Calculated properties

When Ti₂InC MAX phase is calculated with SevenNet-l3i5 (machine-learned potential), the V/N is 15.2 Å^3/atom. When Mg₂ZnO₃ (C2/m) (-3% biaxial strain in the (010) plane) is calculated with GGA-PBEsol, the orientationally averaged effective hole mass (harmonic average) is 1.299 mₑ, the strain energy per atom is 20.59 meV/atom and the average in-plane stress (tensile positive) is -11.71 GPa. When AgNiAl₂ (R3m) is calculated with GGA-PBE, the basal-plane ρλ is 8.915 10⁻¹⁶ Ω m² and the ρλ along the c-axis is 10.95 10⁻¹⁶ Ω m². When cadmium selenide (F-43m) (on the lattice of CdS) is calculated with r²SCAN, the average nearest-neighbor distance ⟨d_NN⟩ is 2.542 angstrom and the average of the 4 shortest interatomic distances from the Se site is 2.542 angstrom. We ran optB86b-vdW on a sheet of In3SbTe6 (remark: doubtful) and found that its ionization potential (IP) is 5.34 eV. As measured, GaP (F-43m) has a smallest direct gap of 2.89 eV (zincblende, 0 K). We ran HSE06+D3(BJ) on zinc-blende GaP (F-43m) and found that its calculated E_g (direct) is 2.884 eV. When TaVO₅ (P2₁/m) is calculated with r2SCAN+rVV10, the orientationally averaged effective hole mass (harmonic average) is 2.412 mₑ. When NiGeAs (F-43m) is calculated with DFT-LDA, the calculated band-gap energy is 0.00 eV. We ran MACE-MPA-0 (machine-learned potential) on NiAu (R-3m) (-3% biaxial strain in the (0001) plane) and found that its strain energy per atom is 24.04 meV/atom and its average in-plane stress (tensile positive) is -9.578 GPa. We ran GGA-PBE on CoNiCu₂ (Pmm2) and found that its a is 2.491 angstrom, its b-axis length is 4.227 angstrom, its unit cell dimension c is 4.362 angstrom, its ρ is 8.846 g/cm³, its average nearest-neighbor distance ⟨d_NN⟩ is 2.491 angstrom and its minimum first-shell distance around Co is 2.491 angstrom. When a sheet of Sn2CO2 is calculated with MACE-MPA-0+D3(BJ) (machine-learned potential), the lowest zone-center optical phonon frequency (negative if imaginary) is 94.60 cm-1. We ran GGA-PBEsol on Pt7Si4 (Imm2) (+1% biaxial strain in the (100) plane) and found that its V/N is 14.5 Å^3/atom. When FeCo2Pt (Pmm2) (+2.4% uniaxial strain along [010]) is calculated with PET-OMat-S (machine-learned potential), the V/N is 12.6 Å^3/atom. We ran rev-vdW-DF2 on boron nitride (Fmm2) (+2.4% uniaxial strain along [100], other dimensions held) and found that its lowest zone-center optical phonon frequency (negative if imaginary) is 748.5 cm-1. Experiment gives unstrained Zr2Si (I4/mcm) a volume of 19.29 Å³/atom (diffraction). We ran PET-MAD-S 1.6 (machine-learned potential) on Zr2Si (I4/mcm) (+1.5% biaxial strain in the (001) plane) and found that its V/N is 20.0 Å^3/atom. We ran revPBE on WMo3N4 (P-6m2) (+3.6% shear strain between [11-20] and [1-100]) and found that its mean density of states in a window of roughly ±0.2 eV centred on E_F is 0.362 states/eV per atom. We ran PET-OMat-S (machine-learned potential) on GeSiS₂Se₂ (C2) (-0.5% uniaxial strain along [001]) (remark: doubtful: it relaxed to a cell whose proportions differ from the given one's by over 8%) and found that its V/N is 26.6 Å^3/atom. When Zn₅S₃SeTe (Imm2) is calculated with PET-OMAD-S (machine-learned potential), the V/N is 21.4 Å^3/atom. We ran GFN1-xTB (tight binding) on fluorite-type nickel disilicide (-3% uniaxial strain along [001]) and found that its lowest zone-center optical phonon frequency (negative if imaginary) is 160.2 cm-1. When CoNi₂Al₂ (I4/mmm) is calculated with WC, the mean density of states in a window of roughly ±0.2 eV centred on E_F is 0.527 states/eV per atom. We ran DFT-LDA on Zn₃SeTe₂ (I-4m2) and found that its Debye temperature from elastic constants is 230.2 K. We ran PET-OMat-S (machine-learned potential) on β-platinum dioxide (Pnnm) (+1.2% biaxial strain in the (001) plane) and found that its V/N is 11.2 Å^3/atom. We ran revPBE on Hf2Al3C4 (P63/mmc) (remark: doubtful: it includes the strain energy of another functional's geometry) and found that its formation energy is -0.54 eV per atom. We ran r²SCAN on HfWN₂ (P-6m2) (+2.25% shear strain between [0001] and [11-20]) and found that its calculated band-gap energy is 0.00 eV.